{"compound": "Co10CuPd", "space_group": "P-6m2", "method": "optB88-vdW", "N(E) within ~0.4 eV of EF [states/eV per atom]": 1.006, "spin polarization near EF [%]": -43.22, "maximum spin magnetic moment on a single atom [Bohr magnetons]": 1.657}
{"compound": "Cd4Zn2S3Te3", "space_group": "P3m1", "method": "SOGGA", "atomic volume [A^3/atom]": 26.9}
{"compound": "In5BP5Sb", "space_group": "Pmm2", "method": "MACE-MPA-0 (machine-learned potential)", "remark": "without LO-TO splitting", "ω_max(Γ) [cm^-1]": 405}
{"compound": "fluorite-type PtAl2", "space_group": "Fm-3m", "experiment": "volume = 17.20 Å³/atom (diffraction)", "method": "HSE06", "atomic volume [A^3/atom]": 17.1}
{"compound": "C2H2BClF3N", "space_group": "P-1", "method": "rVV10", "computed direct gap Eg,dir [eV]": 4.396}
{"compound": "BiSbOS2", "space_group": "P4/nmm", "method": "r2SCAN+rVV10", "E_form [eV atom⁻¹]": -0.79}
{"compound": "BeZn3Se4", "space_group": "P-43m", "system": "-1.5% uniaxial strain along [001]", "method": "GLLB-SC", "hole eff. mass (directional harmonic avg.) [mₑ]": 0.454}
{"compound": "ordered AgGaS1.5Te0.25Se0.25", "space_group": "P1", "method": "PET-MAD-S 1.6 (machine-learned potential)", "atomic volume [A^3/atom]": 22.9}
{"compound": "Na2ThP2", "space_group": "P-3m1", "method": "r2SCAN", "E_form [eV atom⁻¹]": -1.05}
{"compound": "Cu2AuIn4", "space_group": "C2/m", "method": "SevenNet-l3i5 (machine-learned potential)", "remark": "without LO-TO splitting", "ω_max(Γ) [cm^-1]": 170}
{"compound": "CaPdP", "space_group": "Pmc21", "method": "PET-OMat-S (machine-learned potential)", "E_form [eV atom⁻¹]": -1.01}
{"compound": "Sr2Au6In", "space_group": "Fm-3m", "system": "at 1 GPa", "method": "BLYP", "computed band-gap energy [eV]": 0.00}
{"compound": "VCrPt6", "space_group": "P4/mmm", "system": "-1.5% biaxial strain in the (001) plane", "method": "PBEsol", "N(E) within ~0.2 eV of EF [states/eV per atom]": 0.930, "spin polarization near EF [%]": 55.31, "maximum spin magnetic moment on a single atom [Bohr magnetons]": 2.946, "elastic strain energy [meV/atom]": 8.313, "direction-averaged in-plane stress σip (positive for tension) [GPa]": -6.416}
{"compound": "NbWB2", "space_group": "Amm2", "method": "PBEsol", "N(E) within ~0.2 eV of EF [states/eV per atom]": 0.367}
{"compound": "MgGa2", "space_group": "I4/mmm", "experiment": "MgGa2 (P63/mmc): volume = 19.01 Å³/atom (diffraction)", "method": "WC", "atomic volume [A^3/atom]": 18.5}
{"compound": "V3C", "space_group": "Pmmn", "method": "mBEEF", "N(E) within ~0.2 eV of EF [states/eV per atom]": 0.564}